First-principles data

With PBE, we obtain for trigonal AlGaNP (P3m1) (biaxially strained by +0.8% in the (0001) plane) a computed E_gap of 0.00 eV.
Calculations on monoclinic ordered Hf0.5Zr0.25Ti0.25O2 (Pm) (biaxially strained by +3% in the (001) plane) with vdW-DF-cx yield a computed E_gap of 3.03 eV.
With PET-OMat-S (machine-learned potential), we obtain for orthorhombic CuO3Sr2 (Immm) (biaxially strained by -0.8% in the (001) plane) an E_strain of 1.022 meV/atom and a half-trace of the in-plane stress tensor (compression negative) of -1.404 GPa.
Calculations on HgRuP2 (R3m) with rSCAN (remark: doubtful: it includes the strain energy of another functional's geometry) yield a heat of formation of 0.10 eV per atom.
Calculations on monoclinic ordered Ga0.75Al0.25N (Cm) with PBEsol yield a volume of 11.1 Å³ per atom.
Calculations on tetragonal ordered Zr0.5Ti0.5PdSn (P-4m2) with PBEsol yield a compression modulus of 132 GPa.
Calculations on an atomically thin sheet of S4SnZr with r2SCAN yield a computed E_gap of 0.61 eV.
With PET-OMat-S (machine-learned potential), we obtain for NbTaN2 (P-3m1) a heat of formation of -0.96 eV per atom.
With rev-vdW-DF2, we obtain for orthorhombic BN2Sc (Pmm2) a computed Eg (direct) of 0.751 eV.
Calculations on orthorhombic Co5Ga2Ge2Pd3 (Pmm2) (under 4.5 GPa) with PBE yield a density of states N(E) averaged over approximately EF ± 0.4 eV of 0.961 states/eV per atom, a spin polarisation near the Fermi level of -39.77 % and a maximum site-projected spin moment of 1.072 μB.
Calculations on cubic Au3Mg (Pm-3m) with EAM (force field) yield a compression modulus of 130 GPa.
With PBEsol, we obtain for tetragonal F2NbS (P4/mmm) (biaxially strained by -1.5% in the (001) plane) a volume of 18.7 Å³ per atom.
Calculations on In2Ga2Se3Te (P3m1) (+1.5% biaxial strain in the (0001) plane, other dimensions held) with PBE+D3(BJ) yield an E_strain of 2.978 meV/atom and a half-trace of the in-plane stress tensor (compression negative) of 1.141 GPa.
Calculations on trigonal Ag2H6Li (P321) with PBEsol yield a density of states N(E) averaged over approximately EF ± 0.2 eV of 0.121 states/eV per atom.
With r2SCAN, we obtain for cubic BeF3Hg (Pm-3m) a heat of formation of -2.10 eV per atom.
With PBE, we obtain for an atomically thin sheet of Bi2Se3 an ionization energy of 6.00 eV.
Calculations on monoclinic ordered W0.75Mo0.25Se1.5Te0.5 (Pm) with GLLB-SC yield a directionally averaged hole effective mass (harmonic mean) of 1.043 mₑ.
With PBE, we obtain for V3CrPt2Ni10 (Pmm2) a volume of 11.8 Å³ per atom.
Calculations on SnC (R3m) with r2SCAN yield a directionally averaged hole effective mass (harmonic mean) of 0.200 mₑ.
With PBE, we obtain for PtPdSi4 (R-3m) (+4.5% shear strain between [1-100] and [0001]) a computed E_gap of 0.00 eV.
Calculations on tetragonal CoFeGa2 (P4/mmm) (-3.6% axial strain along [110] at fixed cross-section) with PBEsol yield an average nearest-neighbor distance ⟨dNN⟩ of 2.404 Å, a min. Fe–1NN distance of 2.403 Å and a longest Fe bond length in the first coordination shell of 2.462 Å.
Calculations on an atomically thin sheet of MoSSe (ε_biax = +1% in plane) with GFN1-xTB (tight binding) yield an E_strain of 1.974 meV/atom and an avg. in-plane σ2D (tension > 0) of 0.971 N/m.
With PBE0@PBE, we obtain for orthorhombic ordered GeS0.5Se0.5 (Pmn2_1) a computed Eg (direct) of 2.378 eV. Measurements on GeS0.5Se0.5 (alloy, Pnma) find a smallest direct gap of 1.38 eV (polarised absorption and photoreflectance).
With PBE, we obtain for cubic HgO2 (Pa-3) a computed E_gap of 0.00 eV.
Calculations on pyrite-type O2Ti (Pa-3) with GW (G₀W₀@PBE) yield a computed Eg (direct) of 2.931 eV. As measured, O2Ti (anatase, I41/amd) has a smallest direct gap of 3.98 eV (experiment quoted from earlier work).
Calculations on orthorhombic N2VZr (Pmmn) with r2SCAN yield a density of states N(E) averaged over approximately EF ± 0.2 eV of 0.487 states/eV per atom.
With LDA, we obtain for rhombohedral CoNi4Si10 (R-3m) a density of states N(E) averaged over approximately EF ± 0.4 eV of 0.225 states/eV per atom.
With LDA, we obtain for tetragonal ordered HfGeSe0.5S0.5 (P4mm) a volume of 17.2 Å³ per atom.
With EAM (force field), we obtain for tetragonal CoFeNi2 (P4/mmm) a volume of 11.1 Å³ per atom.
Calculations on tetragonal GeSi7VW3 (I4mm) with PBE yield a density of states N(E) averaged over approximately EF ± 0.4 eV of 0.259 states/eV per atom.
Calculations on hexagonal CaH9Re (P6_3/mmc) with PBEsol yield a volume of 7.9 Å³ per atom.
With r2SCAN, we obtain for rhombohedral C2CrTa (R-3m) (spin polarization neglected) a volume of 9.8 Å³ per atom.